Simulation summary

Compound	Space group	System	Functional	Remark	Result	experiment
Ba2ZrTiN4	P4mm	-	HSE06 + SOC	-	undoped carriers of each sign (900 K) 1.2e+15 per cm³	-
ordered AuSe0.5S0.5	#8	at a temperature of 600 K	r²SCAN+rVV10	-	cubic forces at classical thermal displacements percent of harmonic 26; four phonon percent of heat carrying phonons scattering 22; tunnelling percent of conductivity 1	-
8H-zinc monosulfide	-	-	DFT (r2SCAN)	-	volume 19.6 Å³ per atom	volume 19.71 Å³/atom (8-layer polytype, diffraction)
Bi2Ge2O7	#12	-	DFT (r2SCAN)	without LO-TO splitting	highest zone-center phonon frequency 909 cm⁻¹	-
IrP2O7	#2	-	r²SCAN and HSE06	-	electronic permittivity 3.57; ionic permittivity 3.25; refractive index 1.89; birefringence 0.207; reflectance below the gap 0.095; electronic polarisability 13.9 Å³ per formula unit	-
Lu2SiO5	P21/c	-	DFT (r2SCAN)	-	rms displacement at 298 K (O, a) 0.082 Å; rms displacement at 298 K (O, b) 0.073 Å; rms displacement at 298 K (O, c) 0.082 Å	-
half-Heusler ZrCoAs	-	-	DFT (r2SCAN)	-	mean phonon frequency (Zr) 195 cm-1; mean phonon frequency (Co) 217 cm-1; mean phonon frequency (As) 193 cm-1	-
Ag2BeGeS4	I-4	-	DFT (r2SCAN)	-	band edge's slope at 300 K (conduction edge at a fixed lattice) -0.28 meV/K; band edge's zero point shift (conduction edge at a fixed lattice) -65 meV; band edge's shift at 300 K (conduction edge at a fixed lattice) -118 meV	-
BaMn(BO3)2	#148	at a temperature of 300 K	r²SCAN+U	-	frequency below which heat is carried in 100 nm grains (50%) 102 cm-1; frequency below which heat is carried in 100 nm grains (90%) 330 cm-1	-
terbium disulfide (TbS2)	#14	at a temperature of 600 K	DFT (r2SCAN)	-	lattice thermal conductivity 1.5 W/(m K); isotopically pure lattice thermal conductivity 1.5 W/(m K); lattice thermal conductivity in 100 nm grains 1.2 W/(m K); lattice thermal diffusivity 0.75 mm²/s; isochoric heat capacity 1.99 MJ/(m³ K); heat capacity weighted anharmonic linewidth percent of frequency 4.4	-
BiMgTeO6	P-31c	electrons	HSE06 + SOC	-	Seebeck coefficient at 300 K (doping 1e+18 per cm³) 6 μV/K; Seebeck coefficient at 300 K (doping 1e+19 per cm³) 5 μV/K; Seebeck coefficient at 300 K (doping 1e+20 per cm³) 2 μV/K; Seebeck coefficient at 300 K (doping 1e+21 per cm³) -26 μV/K	-
rubidium germanium trichloride (RbGeCl3)	#11	n-type conduction	r²SCAN + SOC	-	highest power factor over relaxation time (300 K) 12 ×10¹⁰ W/(m K² s); highest power factor over relaxation time (600 K) 40 ×10¹⁰ W/(m K² s); highest power factor over relaxation time (900 K) 60 ×10¹⁰ W/(m K² s)	-
ZrPdGe	#62	-	HSE06 + SOC	-	undoped Seebeck coefficient with scattering by density of states (300 K) -19 μV/K; undoped Seebeck coefficient with scattering by density of states (600 K) -31 μV/K; undoped Seebeck coefficient with scattering by density of states (900 K) -32 μV/K	-
AgCuPO4	#14	-	DFT (r2SCAN)	-	nearest neighbours (P–O) 1.52 Å; nearest neighbours (Cu–O) 1.90 Å; nearest neighbours (Ag–O) 2.33 Å	-
nickel ultraphosphate (NiP4O11)	#2	-	r²SCAN+U and HSE06	-	static dielectric constant 5.1	-
covellite CuS	P63/mmc	-	DFT (r2SCAN)	-	percent change of axes for 1 percent of volume (a) 0.30; percent change of axes for 1 percent of volume (c) 0.39	-